First-principles data

crystal & symmetry & system & method & remark & result & lab value \\
\hline
CuTi₆Te₂ & P6̄2m & - & PET-OMAD-S (machine-learned potential) & without LO-TO splitting & highest phonon wavenumber at q = 0 (without LO–TO splitting) 292 1/cm & - \\
KScTe2 & R-3m & - & WC & - & bulk modulus B 32 GPa & - \\
Cu2CdSnSeS3 & Cm & - & DFT (r2SCAN) & doubtful: the gap is so narrow that the bands may be inverted & electron band mass 0.06 mₑ & - \\
AlCuNiZr & F4̄3m & +0.75% biaxial strain in the (001) plane & DFT (r2SCAN) & - & DOS near E_F (about ±0.2 eV) 0.424 states/eV per atom; average band velocity magnitude at E_F 3.844 10⁵ m/s; strain energy 0.817 meV per atom; direction-averaged in-plane stress σ_ip (positive for tension) 1.308 GPa & - \\
CdCaCs₂P₂ & P4̄m2 & - & DFT (PBEsol) & - & average volume per atom 30 Å³ per atom & - \\
PbZnBa₂ & Fm3̄m & - & PBEsol+SOC & without LO-TO splitting & highest phonon wavenumber at q = 0 (without LO–TO splitting) 87 1/cm & - \\
NaCl-type InTe & - & - & HISS & - & DOS near E_F (about ±0.2 eV) 0.440 states/eV per atom; average band velocity magnitude at E_F 10.18 10⁵ m/s & - \\
AlAgGeSe₃S & P1 & - & DFT (r2SCAN) & - & ρ_calc 4.588 g/cm3; ⟨d_NN⟩ 2.349 angstrom; a-axis length 5.756 angstrom; b-axis length 5.849 angstrom; unit-cell parameter c 6.518 angstrom; mean Se–neighbor distance (3 nearest neighbors) 2.481 angstrom & - \\
Co₈W & I4/mmm & - & PET-OMat-S (machine-learned potential) & - & C44 145.9 GPa; VRH Poisson's ratio 0.267; longitudinal wave speed c_L in a polycrystal 5.413 km/s; shear sound speed (polycrystalline) 3.054 km/s; elastic Debye temperature θ_D 451.6 K & - \\
CsVN2 & Fd-3m & - & hybrid DFT (HSE06) & - & theoretical minimum vertical band gap 1.313 eV & - \\
Co2AgGa2 & P-3m1 & - & PET-OMat-S (machine-learned potential) & - & min. optical phonon freq. at Γ (imag. as negative) 102.8 1/cm & - \\
CdSiP2 & I-42d & +2% biaxial strain in the (100) plane & DFT (r2SCAN) & without LO-TO splitting & highest phonon wavenumber at q = 0 (without LO–TO splitting) 465 1/cm & - \\
CdZnSnSe4 & I-4 & -1% biaxial strain in the (001) plane & hybrid DFT (HSE06) & - & theoretical band gap 1.8 eV & - \\
NbRh & P4/mmm & - & DFT (LDA) & - & average volume per atom 15 Å³ per atom & volume = 15.38 Å³/atom (diffraction) \\
NbTaSnO₆ & Cm & +0.5% biaxial strain in the (001) plane & DFT (r2SCAN) & - & min. optical phonon freq. at Γ (imag. as negative) -75.57 1/cm & - \\
wurtzite CdS & P63mc & +1.5% biaxial strain in the (11-20) plane & DFT (r2SCAN) & - & a-axis length 4.198 angstrom; unit-cell parameter c 6.875 angstrom; ρ_calc 4.648 g/cm3; ⟨d_NN⟩ 2.556 angstrom; shortest Cd nearest-neighbour distance 2.556 angstrom; longest center-to-vertex distance in the Cd coordination polyhedron 2.567 angstrom & unstrained CdS (greenockite, hexagonal, P63mc): density = 4.82 g/cm³; unstrained CdS (wurtzite, P63mc): a = 4.16, c = 6.76 Å (300 K) \\
WC-type ZrS & P6̄m2 & +2% biaxial strain in the (10-10) plane & DFT (r2SCAN) & - & min. optical phonon freq. at Γ (imag. as negative) 281.0 1/cm & - \\
TlPF₄ & C2 & - & SevenNet-l3i5 (machine-learned potential) & - & E_form -2.2 eV atom⁻¹ & - \\
CaPbS₂ & R3̄m & - & TM & - & E_form -1.4 eV atom⁻¹ & - \\
SnTi2Te6 & P-31m & - & DFT (LDA) & - & DOS near E_F (about ±0.2 eV) 0.595 states/eV per atom & - \\
V₂TaN₃ & P6₃mc & - & DFT (PBEsol) & - & bulk modulus B 254 GPa & - \\
AlGaZnTa & I4̄m2 & - & MACE-MPA-0 (machine-learned potential) & - & E_form -0.2 eV atom⁻¹ & - \\
GaAuCs₂H₆ & Cm & - & DD-RSH-CAM & - & theoretical minimum vertical band gap 5.563 eV & - \\
CuCN & P6mm & - & rev-vdW-DF2 & without LO-TO splitting & highest phonon wavenumber at q = 0 (without LO–TO splitting) 2227 1/cm & - \\
eta-Hf₃N₂ & R3̄m & - & r2SCAN+D3(BJ) & - & average volume per atom 14 Å³ per atom & - \\
chalcopyrite SnZnAs₂ & - & +1% biaxial strain in the (001) plane & DFT (PBEsol) & - & average volume per atom 25 Å³ per atom & unstrained SnZnAs2 (I-42d): volume = 25.04 Å³/atom (diffraction) \\
PdNi5 & P-6m2 & - & hybrid DFT (HSE06) & doubtful & average volume per atom 12 Å³ per atom & - \\
PbB₂SO₂F₂ & Cm & - & r2SCAN+rVV10 & - & E_form -2.2 eV atom⁻¹ & - \\
Zn₃Ta & P6̄m2 & - & MACE-MPA-0 (machine-learned potential) & - & min. optical phonon freq. at Γ (imag. as negative) 64.39 1/cm & - \\
ordered Cd₀.₈Zn₀.₂Se₀.₂Te₀.₈ & I4̄m2 & - & r2SCAN0 & - & theoretical minimum vertical band gap 2.364 eV & - \\
InAsS₃ & C2/m & on the lattice of InSbS3 & rVV10 & - & theoretical band gap 0.9 eV & - \\
LaK₂RbBr₆ & R3 & +1% biaxial strain in the (0001) plane, other dimensions held & DFT (r2SCAN) & - & static k value 5 & - \\